First-principles data

Ni4B3 (space group Pnma) by DFT (r2SCAN) → volume 8.2 Å³ per atom; vs measured: volume = 8.36 Å³/atom (diffraction)
ordered Mg0.5Cd0.5S (space group P4/mmm), P = 3 GPa by rMGGAC → theoretical smallest direct gap 2.827 eV
NbSn2PtTe8 (space group P3m1) by hybrid DFT (HSE06) (remark: doubtful: it includes the strain energy of another functional's geometry) → formation energy -0.25 eV per atom
C4H6S4 (space group P21/c) by HSE06+D3(BJ) → formation energy -0.03 eV per atom
FeSi-type ruthenium monosilicide (space group P213), -0.75% (111) biaxial strain by DFT (PBEsol) → theoretical smallest direct gap 0.313 eV; vs measured: unstrained RuSi (P213): band gap = 0.31 eV (activated resistivity)
Al2In2PAsSb2 (space group Amm2) by DFT (r2SCAN) → theoretical band gap 0.53 eV
Ta2Co3Si (space group P63/mmc) by rMS-RPBEl → formation energy -0.49 eV per atom
Hf2Ge (space group I4/mcm), +3% strain along [110], no Poisson relaxation by hybrid DFT (HSE06) (remark: doubtful) → energy relative to the unstrained cell 13.08 meV/atom
SrAuAs (space group P-6m2), P = 0.5 GPa by DFT (PBEsol) → density of states within about 0.2 eV of the Fermi level 0.161 states/eV per atom
SrFe2O6 (space group P-31m) by DFT (LDA) (remark: not the ground state) → largest spin moment on one atom 2.188 μB
C4H8N2Se4 (space group C2/m) by rVV10 (remark: without LO-TO splitting) → highest zone-center phonon 3095 cm⁻¹
TaZrCoSi2 (space group C2/m) by LAK → density of states within about 0.2 eV of the Fermi level 0.409 states/eV per atom
Hf5Au (space group C2/m) by hybrid DFT (HSE06) → theoretical band gap 0.00 eV
tantalum pentoxide (space group Cmmm), P2/m symmetry prior to optimization by DFT (LDA) (remark: doubtful: it includes the strain energy of another functional's geometry) → formation energy -3.16 eV per atom; vs measured: Ta2O5 (β, orthorhombic): formation enthalpy = -2047.3 kJ/mol
Pt5CoAl4 (space group P4/mmm) by BEEF-vdW (remark: doubtful: it relaxed to a cell whose proportions differ from the given one's by over 8%) → magnetic moment 0.20 μB per atom
Co2Ni2AlSn (space group Pmc21) by PET-OMat-S (machine-learned potential) → lowest optical phonon at the zone centre (negative if imaginary) 75.51 cm⁻¹